DFT results

Q: What does r2SCAN meta-GGA give for CaNi3Ge2 (space group P6/mmm)?
A: The net spin moment is 0.0 μ_B/atom.

In the lab, MnO6Sb2 (P-31m) shows a saturation moment per atom of 0.5444 μB (powder, in a saturating field, 2.4 K, pulsed-field magnetisation up to 25 T). In the lab, MnO6Sb2 (P321) shows an ordered moment of 4.12 μB (for Mn, 6 K, neutron powder diffraction).
Task: estimate the r²SCAN+rVV10 result for rosiaite-type MnO6Sb2.
Answer: maximum local magnetic moment 4.30 μB, magnetization 0.00 T and ferromagnetic stabilization energy relative to the lowest competing magnetic order -8 meV per magnetic atom